We ran PBEsol on BaMgYTaO₆ (space group No. 216) and found that its atomic volume is 12.6 A^3/atom.
When Fe3S4 (space group R-3m) is calculated with r²SCAN+rVV10, the calculated energy gap is 0.00 eV.
We ran r2SCAN on Ta₄AuC₂Sb (space group No. 187) (in the unit cell of Ta₄AuC₂As) and found that its calculated energy gap is 0.00 eV.
We ran PET-OMat-S (machine-learned potential) on MgSc5Ni3Ag3 (space group Imm2) and found that its GH is 27.64 GPa, its polycrystalline Young's modulus (Hill) is 74.68 GPa, its Poisson's ratio from the Hill-averaged bulk and shear moduli is 0.351, its vL (polycrystal) is 4.555 km/s, its speed of sound (shear waves, polycrystal) is 2.183 km/s and its θD from elastic constants is 279.6 K.
We ran r2SCAN on BaMn₂N₃ (space group No. 63) and found that its DOS within ~0.4 eV of EF is 0.533 states/eV per atom.
When PdPtAuZn (space group No. 139) is calculated with r2SCAN, the elastic tensor component C33 is 202.6 GPa, the elastic tensor component C44 is 77.79 GPa, the Poisson's ratio from the Hill-averaged bulk and shear moduli is 0.385, the vL (polycrystal) is 3.944 km/s, the speed of sound (shear waves, polycrystal) is 1.708 km/s and the θD from elastic constants is 232.1 K.
When CrCo2 (space group Cmcm) (-2% biaxial strain in the (001) plane) is calculated with r2SCAN, the maximum distance from Cr to its first-shell neighbors is 2.433 angstrom and the strain along the (001) plane normal is 1.175 %.
We ran PBEsol on scheelite-type NaO₄I (+0.5% isotropic strain within the (001) plane) (remark: without LO-TO splitting) and found that its highest phonon wavenumber at q = 0 (without LO–TO splitting) is 811 cm^-1. As measured, unstrained NaO4I (I41/a) has a highest zone-centre phonon of 847.3 cm⁻¹ (powder, 293 K, Raman).
We ran HSE06 on ordered Ge₃Sn₀.₅Si₁.₅C₃ (space group No. 6) (+1% isotropic strain within the (001) plane) and found that its maximum distance from Si to its first-shell neighbors is 2.035 angstrom and its strain along the (001) plane normal is -0.310 %.
When MgCu₅S₅Se (space group No. 156) (-0.75% isotropic strain within the (0001) plane) is calculated with MACE-MPA-0 (machine-learned potential), the strain energy per atom is 0.776 meV per atom and the mean in-plane stress (negative in compression) is -0.856 GPa.
When VMoNi₁₂In₂ (space group No. 139) is calculated with PBEsol, the atomic volume is 11.8 A^3/atom.
When ScCo2Ga2 (space group I4/mmm) (on the lattice of YCo2Ga2) is calculated with AM05, the DOS within ~0.2 eV of EF is 0.636 states/eV per atom.